DFT results

r2SCAN meta-GGA gives ordered Hf0.5Zr0.5O2 (Pmmn, #59) (+0.75% (001) biaxial strain) a length of lattice vector a of 3.608 angstrom, a b of 3.609 angstrom, a unit-cell parameter c of 10.37 angstrom, a mass per unit volume of 8.208 g/cc, an avg. NN distance r_NN of 2.071 angstrom and a smallest first-neighbour distance of oxygen of 2.065 angstrom.
GGA-PBEsol gives LuYF6 (P2/m, #10) a length of lattice vector a of 4.293 angstrom, a b of 3.886 angstrom, a unit-cell parameter c of 6.730 angstrom, a mass per unit volume of 5.588 g/cc and a lattice angle β of the conventional cell of 90.01 °.
GGA-PBE predicts that SnSi7C8 (R3m) (-1% biaxial strain in the (0001) plane) has a length of lattice vector a of 3.125 angstrom, a unit-cell parameter c of 62.36 angstrom, a mass per unit volume of 3.887 g/cc, an avg. NN distance r_NN of 1.900 angstrom, a smallest first-neighbour distance of silicon of 1.851 angstrom and a largest Si–ligand distance in the first coordination shell of 1.912 angstrom.
HSE06@PBE predicts that α-PbCsI3 (Pm-3m, #221) has a computed minimum direct energy gap of 1.724 eV.
GGA-PBEsol predicts that YScAlN3 (C2/m) has a computed minimum direct energy gap of 1.056 eV.
MACE-MPA-0 (machine-learned potential) gives Bi2ZrWO8 (C2) (-2.4% biaxial strain in the (010) plane) a V/N of 13.7 Å³/atom.
GGA-PBEsol gives MnCuKS2 (I-4m2, #119) a computed band gap of 0.17 eV.
GGA-PBEsol predicts that TiZrHf2O8 (P2/m, #10) (uniaxial strain ε = +1% along [001]) has a length of lattice vector a of 4.726 angstrom, a b of 3.155 angstrom, a unit-cell parameter c of 9.625 angstrom, a mass per unit volume of 7.221 g/cc, an avg. NN distance r_NN of 2.029 angstrom and a smallest first-neighbour distance of hafnium of 2.060 angstrom.
In the lab, ZnF2 (P42/mnm) shows a formation enthalpy of -764 kJ/mol (298 K, thermochemical tables). r2SCAN meta-GGA gives ZnF2 (Fm-3m, #225) a formation enthalpy of -2.44 eV per atom.
GGA-PBE predicts that a sheet of WTe2 (+2% uniaxial strain in its plane, at right angles to a shortest lattice vector) has a vacuum work function of 4.39 eV.
r2SCAN meta-GGA gives CrTa2C3 (P-3m1, #164) a formation enthalpy of -0.47 eV per atom.
GGA-PBEsol gives NiPtCo3Si5 (P4mm, #99) (remark: doubtful: it includes the strain energy of another functional's geometry) a formation enthalpy of -0.43 eV per atom.
SevenNet-l3i5 (machine-learned potential) predicts that LaBaLiTeO6 (F-43m, #216) has a V/N of 13.2 Å³/atom.
GGA-PBE gives Al2CoNb (P4/mmm, #123) (spin-restricted) a computed band gap of 0.00 eV.
When Fe2MnO4 (Fd-3m) is measured, the ordered moment is 4.6 μB (spinel, for Mn, 4.2 K, tetrahedral A site, neutron diffraction). GGA-PBE gives spinel Fe2MnO4 a maximum local spin moment of 3.772 μ_B.
DFT-LDA gives PbSnSeTe (P4/mmm) a length of lattice vector a of 4.363 angstrom, a unit-cell parameter c of 6.138 angstrom, a mass per unit volume of 7.569 g/cc, an avg. NN distance r_NN of 3.069 angstrom, a smallest first-neighbour distance of selenium of 3.069 angstrom and a largest Se–ligand distance in the first coordination shell of 3.085 angstrom.
r2SCAN meta-GGA predicts that VTiNb2O8 (Cm, #8) (-1.6% (001) biaxial strain) has a net magnetization of 0.17 μB/atom.
Experiment gives unstrained ZnO (P63mc) a band gap of 3.2 eV (300 K). HSE06@PBE predicts that zincite (ZnO) (uniaxial strain ε = +0.75% along [11-20]) has a computed minimum direct energy gap of 2.569 eV.
When MoSe1.5Te0.5 (alloy, P63/mmc) is measured, the optical gap is 1.42 eV (1 layer, photoluminescence peak). GW (G0W0 from PBE) predicts that ordered MoSe1.5Te0.5 (P3m1, #156) (uniaxial strain ε = -1.5% along [0001]) has a computed band gap of 0.86 eV.
GGA-PBEsol predicts that Ga2AlN3 (Cm) (+0.75% biaxial strain in the (001) plane) has a largest Ga–ligand distance in the first coordination shell of 1.973 angstrom and a (001) out-of-plane strain of -0.569 %.
GGA-PBE gives NbZrSr2O6 (P4/mmm, #123) (in the Sr2ZrVO6 lattice) a density of states at the Fermi level of 0.227 states/eV per atom.
RPBE gives Sn2CdCa (P4/mmm, #123) (+1.2% (001) biaxial strain) a DOS within ~0.2 eV of E_F of 0.404 states/eV per atom.
DFT-LDA gives LiBGeO4 (I-4) (remark: doubtful: it includes the strain energy of another functional's geometry) a formation enthalpy of -2.38 eV per atom.
Measurements on SiO2 (amorphous, glass) find a formation enthalpy of -903.49 kJ/mol, or -3.1213 eV/atom. GGA-PBE predicts that SiO2 (C2, #5) has a formation enthalpy of -2.76 eV per atom.
Measurements on InN (P63mc) at ambient pressure find a bulk modulus of 126 GPa (powder). GGA-PBE gives wurtzite InN (P63mc, #186) (P = 3 GPa) a B_0 of 136 GPa.
In experiments on AlN (P63mc), the electronic permittivity is 4.6. PBE+D3 predicts that rocksalt AlN has an average ε_∞ of 5.167.
PET-MAD-S 1.6 (machine-learned potential) gives SnGe2O6 (C2/c, #15) (-0.5% (001) biaxial strain) (remark: without LO-TO splitting) a highest phonon wavenumber at q = 0 (without LO–TO splitting) of 959 1/cm.
DFT-LDA gives AgCoO2 (R-3m) (on the lattice of NaCoO2) a B_0 of 333 GPa.
GGA-PBE gives SnHfPb2O6 (P4/mmm, #123) a computed band gap of 2.42 eV.
DFT-LDA predicts that ordered Ge0.5Si0.5Sb (R3m, #160) has a formation enthalpy of 0.29 eV per atom.
DFT-LDA gives CoN (F-43m, #216) (-3.6% strain along [111], no Poisson relaxation) a DOS within ~0.2 eV of E_F of 0.664 states/eV per atom, an average electron speed at the Fermi level of 5.201 10⁵ m/s, an E(ε) − E(0) of 16.19 meV/atom and a uniaxial stress σ (positive in tension) of -15.20 GPa.
HSE03 gives Sc3InAlN5 (Cm) a computed band gap of 1.82 eV.